First-principles data

compound	symmetry	case	theory	remark	result	experimental value
ZrSnS4	No. 11	-	rVV10	-	enthalpy of formation -1.07 eV per atom	-
Hf3Ir2Au3	No. 189	substitutional Pd on the Au site, substitution level 1/9	r2SCAN meta-GGA	-	a-axis lattice constant 7.281 Å; c lattice constant 3.167 Å; average distance from the dopant site to its 12 nearest neighbors 2.985 Å; volume change per atom -0.443 %	-
BaP2O4H4	No. 68	substitutional F on the O site, substitution level 1/16	rVV10	-	M_tot per cell 1 Bohr magnetons; max. atomic spin moment ms 0.151 Bohr magnetons	-
GeSb2Te4	-	neutral Te vacancy (next to 6 Sb) in a sheet, 28-atom cell	r2SCAN meta-GGA	-	separation of the outermost nuclei along the surface normal 11.09 Å; average outward movement of the atoms coordinating the defect site -0.144 Å; maximum host-atom displacement 0.346 Å	-
ScRuFe2C	P4/mmm	neutral Ru vacancy, 30-atom cell, from the pure elements	N12	doubtful: it includes the strain energy of another functional's geometry	defect formation energy 2.02 eV	-
InGa5NP4As	R3	-	r2SCAN+D3(BJ)-ATM	-	effective mass of electrons 0.10 m₀	-
In3Ga2As4Sb(11-20) surface	No. 160	film 6.4 angstroms in thickness	HISS	-	calculated min. direct gap 1.216 eV	-
Cs2HgI4	No. 4	neutral missing I atom (site 3 of 4), 28-atom supercell, elemental reference states	HSE06 hybrid DFT	doubtful: it includes the strain energy of another functional's geometry	defect formation energy 2.31 eV	-
Ni6HfGe4	P-6m2	Au substituting for Ni (11-fold site), 1 in 18	MACE-MPA-0 (machine-learned potential)	-	substitution energy 1.23 eV	-
AgAu7CuSn2	No. 8	-	SG4	doubtful: it includes the strain energy of another functional's geometry	E_mix (ref. Au8CuSn2 and Ag8CuSn2, both C2/m) -8.094 meV per atom	-
BaV2F6(11-20) surface	No. 162	film 11.0 angstroms in thickness	r2SCAN meta-GGA	not the ground state	magnetic moment per atom 0.67 μB/atom	-
SrRhO6I	P312	-	MACE-MPA-0 (machine-learned potential)	-	enthalpy of formation -1.38 eV per atom	-
SrInSn4(010) surface	No. 71	film 14.0 angstroms in thickness	HSE06 hybrid DFT	-	work function φ 4.04 eV	-
CsHgBiF6(11-20) surface	No. 149	film 12.5 angstroms in thickness	r2SCAN meta-GGA	-	ionization potential (IP) 6.87 eV	-
Ag3Zn3In	No. 176	-	r2SCAN meta-GGA	-	N(E) within ~0.4 eV of EF 0.233 states/eV per atom	-
ordered Ba0.5Ca0.5Au(110) surface	No. 225	film 10.7 angstroms in thickness	GGA-PBEsol	-	E_surf 0.42 J/m^2	-
TaNiSi(10-10) surface	No. 189	film 21.2 angstroms in thickness	HSE06 hybrid DFT	doubtful: it includes the strain energy of another functional's geometry	E_surf 2.96 J/m^2	-
AuAgIn	P4/nmm	(001) surface, 8.7 Å film	BEEF-vdW	-	work function φ 4.75 eV	-
FeRu5Sn6	C2/m	-	GGA-PBEsol	-	N(E) within ~0.4 eV of EF 0.877 states/eV per atom; spin polarization ratio near the Fermi energy -18.92 %; maximum zone-centre vibrational frequency of the computational cell 257.9 cm^-1; max. atomic spin moment ms 2.595 Bohr magnetons; E_mix (ref. FeSn and RuSn, both P6/mmm) -43.26 meV per atom	-
mitrofanovite Pt3Te4	-	-	r2SCAN meta-GGA	-	a-axis lattice constant 4.009 Å; c lattice constant 36.95 Å	a = 3.99, c = 35.4 Å (trigonal layered mitrofanovite, single crystal, hexagonal setting, synchrotron X-ray diffraction)
ScPdCu	Cmcm	-	HSE06 hybrid DFT	-	N(E) within ~0.4 eV of EF 0.503 states/eV per atom	-
TiMnCo4	No. 216	substitutional Al on the Co site, substitution level 1/16	r2SCAN+rVV10	doubtful	N(E) within ~0.4 eV of EF 0.861 states/eV per atom; spin polarization ratio near the Fermi energy -44.83 %; M_tot per cell 35.72 Bohr magnetons; max. atomic spin moment ms 3.786 Bohr magnetons	-
NiBi2O6	No. 136	substitutional S on the O site (next to 1 Ni), substitution level 1/24	PBEsol+DMFT	-	largest local d moment surviving at long times in the paramagnet 1.811 Bohr magnetons; maximum instantaneous local moment of a d shell 1.873 Bohr magnetons	-
Si2GeSn	Ama2	(100) surface, 8.0 Å film, hydrogen-capped	sX-LDA	-	calculated band-gap energy 1.23 eV	-
ordered Zr0.5Ti0.5Se2	No. 10	substitutional N on the Se site (next to 2 Ti and 1 Zr), substitution level 1/16	r2SCAN meta-GGA	-	N(E) within ~0.4 eV of EF 0.208 states/eV per atom	-
chalcopyrite ZnSiSb2(110) surface	-	film 12.8 angstroms in thickness	HSE06 hybrid DFT	-	ionization potential (IP) 5.01 eV	-
ScZr5Ru4	No. 123	substitutional Hf on the Zr site (site 3 of 3), substitution level 1/20	PET-MAD-S 1.6 (machine-learned potential)	-	substitution energy -0.30 eV	-
Co4Pd(10-11) surface	No. 166	film 6.6 angstroms in thickness	optB88-vdW	doubtful: it includes the strain energy of another functional's geometry	E_surf 2.50 J/m^2	-
CdZn4S2Te3(010) surface	No. 8	film 8.3 angstroms in thickness	HISS	-	calculated min. direct gap 3.157 eV	-
CaScBi2	No. 166	-	r2SCAN+rVV10+SOC	-	N(E) within ~0.4 eV of EF 0.492 states/eV per atom	-
Ta4PtNi	-	(101) film, about 8 Å thick, with Co for the outermost Ni	GGA-PBEsol	-	work function φ 4.44 eV	-
TiWCo3Al3	No. 115	-	HSE06 hybrid DFT	-	N(E) within ~0.4 eV of EF 0.258 states/eV per atom; spin polarization ratio near the Fermi energy -17.78 %; max. atomic spin moment ms 2.142 Bohr magnetons	-